Simulation summary

| Compound | Space group | Case | lab value | Theory | Remark | Computed E$_{gap}$ [eV] |
|---|---|---|---|---|---|---|
| Sr2ZrNbO6 | C2/m | - | - | HSE06 | doubtful: a missing or small moment may come from starting with too little spin, or none | 0.00 |
| BaNiGe$_{2}$ | Cmcm, orthorhombic | - | - | r2SCAN+rVV10 | - | 0.00 |
| Ag2CdSnS4 | Ama2 | on the lattice of Ag2ZnSnS4 | - | evGW0@r2SCAN | - | 0.98 |
| TiNbV$_{2}$N$_{4}$ | P4/mmm, tetragonal | +2% isotropic strain within the (110) plane | - | r²SCAN | - | 0.00 |
| PbZn3SeTe3 | Amm2 | on the lattice of HgZn3SeTe3 | - | HSE06 | - | 0.00 |
| ilmenite-type ZnSnO3 | R-3 | - | band gap 3.7 eV (powder, optical absorption) | B3LYP | - | 3.59 |
| FeO₃Tl | R3̄, no. 148 | strained +0.75% in shear between [11̄00] and [112̄0] | - | PBEsol | - | 0.00 |
| MgZn5Se2Te4 | P3m1 | +1.5% uniaxial strain along [1-100] | - | M06-SX | - | 1.71 |
| LaTaN$_{2}$O | Fmmm, orthorhombic | +1.5% isotropic strain within the (001) plane | unstrained LaTaN2O (C2/m): band gap 1.99 eV (powder, diffuse reflectance) | PBE0 | - | 2.18 |
| MgGa2SiO6 | R3 | - | - | r2SCAN0 | - | 6.83 |
| Sn$_{3}$InN$_{2}$ | P6$_{3}$/mmc, hexagonal | under 16 GPa | - | r²SCAN | - | 0.00 |
| Pt$_{3}$HfTeSe$_{7}$ | P3m1, trigonal | under 1 GPa | - | HSEsol | - | 0.00 |
| B$_{7}$N$_{2}$P$_{2}$As$_{3}$ | Cm, monoclinic | - | - | RS-DDH | - | 1.33 |
| In$_{2}$C$_{3}$P$_{6}$ | Cmmm, orthorhombic | - | - | HSE06 | - | 0.00 |
| CsRbSnI$_{6}$ | P4$_{2}$/mmc, tetragonal | - | - | PBEsol | - | 0.00 |
| VSn4S8Se2 | P3m1 | - | - | HSE06 | doubtful | 0.66 |
| TaNb$_{2}$MoS$_{8}$ | P$\bar{6}$m2, hexagonal | +4.5% uniaxial strain parallel to [1$\bar{1}$00] | - | MS-B86bl | - | 0.00 |
| Li$_{3}$Zn | Fm$\bar{3}$m, cubic | - | - | AM05 | - | 0.00 |
| HfSn$_{5}$N$_{8}$ | R$\bar{3}$m, rhombohedral | - | - | PBE0 | - | 2.50 |
| RePd5 | Cmmm | - | - | PBEsol | - | 0.00 |
| Sc$_{3}$Hf$_{2}$TaCo$_{6}$ | Cmmm, orthorhombic | lattice fixed to that of Sc$_{3}$Hf$_{2}$TaIr$_{6}$ | - | HSE06 | - | 0.00 |
| In$_{4}$AlP$_{3}$Bi$_{2}$ | I$\bar{4}$m2, tetragonal | - | - | PBEsol | - | 0.00 |
| LiIrSn$_{2}$O$_{6}$ | R3, rhombohedral | - | - | MS2 | - | 0.34 |
| YNi$_{2}$P$_{2}$ | P4/nmm, tetragonal | lattice fixed to that of YIr$_{2}$P$_{2}$ | - | PBEsol | - | 0.00 |
| Sr$_{2}$CuPd$_{3}$P$_{4}$ | P$\bar{4}$m2, tetragonal | lattice fixed to that of Sr$_{2}$CuNi$_{3}$P$_{4}$ | - | SOGGA11 | - | 0.00 |
| K$_{3}$AsP$_{2}$ | C2/c, monoclinic | +1.6% uniaxial strain parallel to [100] | - | HSE06 | - | 1.29 |
| Sr$_{2}$ZrSnO$_{6}$ | Fm$\bar{3}$m, cubic | - | - | HISS | - | 6.90 |
| AlB$_{4}$N$_{5}$ | I$\bar{4}$, tetragonal | - | - | WC | - | 3.88 |
| W6AgSe8 | R-3 | - | - | GFN1-xTB (tight binding) | - | 0.00 |
| Cd$_{2}$Ga$_{2}$Sn$_{3}$ | P$\bar{1}$, triclinic | - | - | vdW-DF-C09 | - | 0.00 |
| Sc$_{6}$In$_{2}$CN | P4/mmm, tetragonal | - | - | optPBE-vdW | - | 0.00 |
| Pb$_{3}$O$_{4}$ | Pbam, orthorhombic | - | Pb3O4 (red lead, P42/mbc): band gap 2.14 eV | HSE06 | - | 2.04 |